Simulation summary

magnetite (triiron tetraoxide) (+2% uniaxial strain along [001]) was studied in SevenNet-l3i5 (machine-learned potential), where its volume equals 11 Å³ per atom. Experiment gives unstrained Fe3O4 (Fd-3m) a volume of 10.53 Å³/atom (10 K, diffraction). tetragonal Bi₂ScAlO₆ (space group No. 123) (at 16 GPa) was studied in DFT (PBE), where its mean electron effective mass equals 0.17 electron masses. Within PW91, CsCl-type AuZn (remark: doubtful) is found to have a mean Fermi velocity of 14.93 10⁵ m/s. hexagonal Nd₃NiGaS₇ (space group No. 173) was studied in DFT (PBE), where its lattice constant a equals 9.864 Å and its lattice constant c equals 6.241 Å. Experiment gives it a = 9.809 Å (powder XRD). tetragonal CdZn₅O₆ (space group No. 115) was studied in DFT (PBE), where its formation energy equals -1.3 eV per atom. W3Mo5 (space group C2) (+2.4% biaxial strain in the (001) plane, other dimensions held) was studied in DFT (r2SCAN), where its density of states within about 0.2 eV of the Fermi level equals 0.523 states/eV per atom and its mean in-plane stress, positive in tension equals 14.12 GPa. Within DFT (LDA), 1T-TiSe2 (space group P-3m1) (+1.5% biaxial strain in the (0001) plane) is found to have a lowest optical phonon at the zone centre (negative if imaginary) of 143.2 cm⁻¹. quartz (silicon(IV) oxide) (space group No. 154) (+0.8% biaxial strain in the (0001) plane) was studied in PW91 (remark: doubtful: it includes the strain energy of another functional's geometry), where its energy relative to the unstrained cell equals -3.700 meV/atom. Within DFT (PBEsol), NaNbO3 (space group Amm2) (-1% uniaxial strain along [010]) is found to have a mean electron effective mass of 0.47 electron masses. RuRhAl2 (space group P4/mmm) was studied in vdW-DF-cx, where its density of states within about 0.2 eV of the Fermi level equals 0.401 states/eV per atom and its mean Fermi velocity equals 5.824 10⁵ m/s. Within revPBE+D3(BJ), orthorhombic Ag₃Cu₃Sn₂ (space group No. 25) (+1.5% biaxial strain in the (001) plane) is found to have a density of states within about 0.2 eV of the Fermi level of 0.250 states/eV per atom. orthorhombic InGaAlP₃ (space group No. 21) was studied in MACE-MPA-0+D3(BJ) (machine-learned potential), where its volume equals 22 Å³ per atom.